{"compound": "copper indium zirconium selenide CuInZrSe3", "space_group": "No. 11", "method": "HSE", "calculated direct band gap [eV]": 0.70, "calculated SOC-corrected band gap [eV]": 0.62}
{"compound": "YCo3Ni2", "space_group": "P6/mmm", "method": "r²SCAN", "mean Y Bader volume [Å³]": 14.1, "mean Co Bader volume [Å³]": 13.7, "mean Ni Bader volume [Å³]": 13.3}
{"compound": "LaSF", "space_group": "P4/nmm", "method": "GW (G0W0 from r2SCAN)", "calculated direct band gap [eV]": 3.06, "QP renormalization factor Z_VBM": 0.78, "quasiparticle weight at the conduction band minimum": 0.81, "calculated SOC-corrected band gap [eV]": 3.03, "calculated smallest same-k valence-to-conduction gap with SOC [eV]": 3.03, "experiment": "band gap 2.8 eV (optical absorption edge), optical gap 3.0 eV (tetragonal, PbFCl type, diffuse reflectance)"}
{"compound": "Pd-Cu-Au compound Pd4Cu2Au3", "space_group": "No. 12", "method": "r²SCAN", "imaginary part of the interband dielectric function at 0.5 eV": 47, "imaginary part of the interband dielectric function at 0.75 eV": 47, "imaginary part of the interband dielectric function at 1 eV": 36, "imaginary part of the interband dielectric function at 1.25 eV": 28, "imaginary part of the interband dielectric function at 1.5 eV": 23, "imaginary part of the interband dielectric function at 2 eV": 16}
{"compound": "B20 cobalt monogermanide", "method": "r²SCAN", "DOS at EF [per eV per atom]": 0.25}
{"compound": "Yb3Co", "space_group": "Pnma", "method": "r²SCAN", "zz component of the Co electric-field-gradient tensor in its principal axis system [×10²¹ V/m²]": 1.20, "asymmetry parameter of the electric field gradient at Co": 0.65, "magnitude of e²qQ/h at the Co site [MHz]": 12.1, "highest Co NQR frequency [MHz]": 2.49}
{"compound": "C4H14F6N2O6P2U2", "space_group": "No. 14", "method": "r2SCAN+rVV10", "average N Bader charge [e]": -1.13, "average H Bader charge [e]": 0.13, "average U Bader charge [e]": 2.85, "average C Bader charge [e]": 0.27, "average P Bader charge [e]": 3.67, "average O Bader charge [e]": -1.51}
{"compound": "Ba4Te3F2", "space_group": "No. 12", "method": "r2SCAN+rVV10 shifted to the HSE06 gap", "static index of refraction (electronic only)": 2.25, "high-frequency relative permittivity": 5.07, "refractive index at a wavelength of 589 nm": 2.43, "long-wavelength Δn": 0.137, "refractive-index anisotropy at 589 nm": 0.212, "energy at which direct absorption first reaches 1 per micrometre [eV]": 2.64}